| crystal | symmetry | functional | result | experiment |
|---|---|---|---|---|
| cubic Cu3Mn4ThO12 | Im-3 | r2SCAN+U | atomic volume 10.0 Å³/atom | volume 9.96 Å³/atom (diffraction) |
| monoclinic Na2B12H12 | P21/c | DFT-r2SCAN | avg. Bader vol. (Na) 9.8 Å³; avg. Bader vol. (B) 6.7 Å³; avg. Bader vol. (H) 11.5 Å³ | - |